Calculated properties

r²SCAN+rVV10 predicts that As3Au5Fe2 in Fmmm has a calculated band gap of 0.00 eV.
r²SCAN+rVV10 predicts that Cu2MnTe5W in P3 has a calculated band gap of 0.00 eV.
r²SCAN+U predicts that InIrO5Ti in Pnma has a calculated band gap of 1.36 eV.
r2SCAN meta-GGA gives BeN2Sn2 in Pm a calculated band gap of 0.00 eV.
HSE06 hybrid DFT predicts that Sr2PbTeSe2 in I4/mmm has a calculated band gap of 1.66 eV.
HSE06 hybrid DFT gives GaGe4Rb12S18V in Cm a calculated band gap of 2.53 eV.
r2SCAN meta-GGA predicts that SrTeF6 in P21/c has a calculated band gap of 5.81 eV.
r2SCAN meta-GGA gives Au2CoFe in P4/mmm a calculated band gap of 0.00 eV.
HSE06 hybrid DFT predicts that H6MnO6Sn in R-3 has a calculated band gap of 3.33 eV.
HSE06 hybrid DFT predicts that GaSe2Sn in P3m1 has a calculated band gap of 0.75 eV.
r²SCAN+rVV10 gives Al2MgS4 in Pmmn (ISPIN = 1) a calculated band gap of 2.50 eV. Measurements on Al2MgS4 (Pnma) find an optical gap of 4.33 eV (at 13 K, by optical absorption, on a single crystal).
HSE06 hybrid DFT gives 6H-perovskite Ba3CuO9Ru2 in Cmcm a calculated band gap of 2.64 eV.
r2SCAN meta-GGA predicts that RuW in P63/mmc (ISPIN = 1) has a calculated band gap of 0.00 eV. Experiment gives RuW (phase not stated) a band gap of 0 eV (a metal, no gap).
r2SCAN meta-GGA predicts that Al2As5Ba2Fe2Li4P in Pmm2 has a calculated band gap of 0.00 eV.
HSE06 hybrid DFT predicts that Li6Ca14P6SI14 in P-3 has a calculated band gap of 2.72 eV.
HSE06 hybrid DFT predicts that NiRuTaO6 in Cmmm has a calculated band gap of 1.45 eV.
r²SCAN+U+rVV10 gives Cl4MnRb2 in I4/mmm a calculated band gap of 4.65 eV.
r²SCAN+rVV10 predicts that CoGa2Se3 in P63/mmc has a calculated band gap of 0.00 eV.
HSE06 hybrid DFT gives ISSb in Pnma a calculated band gap of 2.33 eV. When it is measured, the optical gap is 1.95 eV (paraelectric, 300 K, optical absorption edge).
DD-r²SCANH with spin-orbit coupling gives monazite-type CaSeO4 in P21/c a calculated band gap of 7.89 eV.
HSE06 hybrid DFT predicts that Be2H6Mg in C2/c has a calculated band gap of 5.91 eV.
HSE06 hybrid DFT gives LiAlH4 in Pnma a calculated band gap of 5.84 eV.
r²SCAN+rVV10 gives AcFrPo2 in P63/mmc a calculated band gap of 1.97 eV.
r2SCAN meta-GGA predicts that CaSn2As2 in R-3m has a calculated band gap of 0.00 eV.